Benchmark for FeSi-type OsSi (P213)

Density
- experiment: 13.71 g/cm³ (FeSi type)
- experiment: 13.704 g/cm³ (X-ray)
- calculated, DFT (PBE): 13.17 g/cm³
- calculated, DFT (r2SCAN): 13.46 g/cm³
- calculated, DFT (PBEsol): 13.54 g/cm³
- calculated, r2SCANh: 13.6 g/cm³
- calculated, hybrid DFT (HSE06): 13.62 g/cm³
- calculated, r2SCAN+rVV10: 13.57 g/cm³

Volume
- experiment: 13.22 Å³/atom (diffraction)
- calculated, HSE06+D3: 12.84 Å³/atom
- calculated, DFT (LDA): 13.15 Å³/atom
- calculated, DFT (PBEsol): 13.39 Å³/atom
- calculated, rev-vdW-DF2: 13.65 Å³/atom
- calculated, vdW-DF-cx: 13.47 Å³/atom
- calculated, AFQMC on the volume (with the RPA's size correction): 13.51 Å³/atom
- calculated, DFT (PBE): 13.73 Å³/atom
- calculated, r2SCAN+D3: 13.27 Å³/atom
- calculated, WC: 13.45 Å³/atom
- calculated, revPBE+D3: 13.07 Å³/atom
- calculated, MACE-MPA-0 (a learned potential that was trained on PBE), at its own relaxed structure and not DFT's: 13.45 Å³/atom
- calculated, PBE0: 13.31 Å³/atom
- calculated, DFT (r2SCAN): 13.47 Å³/atom
- calculated, r2SCANh: 13.33 Å³/atom

Lattice constant a
- experiment: 4.728 Å (powder)
- calculated, hybrid DFT (HSE06): 4.74 Å
- calculated, B3LYP: 4.825 Å
- calculated, r2SCAN+rVV10: 4.746 Å
- calculated, BEEF-vdW: 4.786 Å
- calculated, DFT (LDA): 4.721 Å
- calculated, vdW-DF-cx: 4.759 Å
- calculated, vdW-DF2: 4.936 Å
- calculated, DFT (PBE): 4.793 Å
- calculated, DFT (r2SCAN): 4.764 Å
- calculated, BLYP: 4.896 Å
- calculated, DFT (PBEsol): 4.749 Å
- calculated, PBE0: 4.74 Å
- calculated, r2SCAN-L: 4.788 Å
- calculated, rVV10: 4.83 Å

Band gap
- experiment: 0.34 eV (direct)
- calculated, GLLB-SC, on the r2SCAN structure: 0.69 eV
- calculated, DFT (PBEsol): 0.50 eV
- calculated, PBE+SOC: 0.20 eV
- calculated, DFT (LDA): 0.48 eV
- calculated, PBEsol0: 1.86 eV
- calculated, GW (G0W0@PBEsol): 0.83 eV
- calculated, PBE0: 1.82 eV
- calculated, PBEsol+DMFT at 600 K with a fixed double counting, paramagnetic, on the r2SCAN structure: 0.50 eV
- calculated, hybrid DFT (HSE06): 1.14 eV
- calculated, DFT (r2SCAN): 0.62 eV
- calculated, QSGW, on the r2SCAN structure: 0.77 eV
- calculated, GW (G0W0@PBE): 0.84 eV
- calculated, mBJ: 0.60 eV
- calculated, DFT (PBE): 0.51 eV

Formation energy
- experiment: -65.2 kJ/mol, or -0.338 eV/atom (formation enthalpy, 298 K)
- calculated, r2SCAN+D4: -0.403 eV/atom
- calculated, hybrid DFT (HSE06): -0.517 eV/atom
- calculated, DFT (r2SCAN): -0.376 eV/atom
- calculated, vdW-DF2: -0.078 eV/atom
- calculated, RPA, on the r2SCAN structure: -0.33 eV/atom
- calculated, rev-vdW-DF2: -0.32 eV/atom
- calculated, B3LYP: -0.338 eV/atom
- calculated, HSE06+D3: -0.614 eV/atom
- calculated, DFT (PBE): -0.348 eV/atom
- calculated, DFT (LDA): -0.396 eV/atom
- calculated, OFR2: -0.312 eV/atom
- calculated, PBE0: -0.551 eV/atom
- calculated, DFT (PBEsol): -0.409 eV/atom
- calculated, HSEsol: -0.548 eV/atom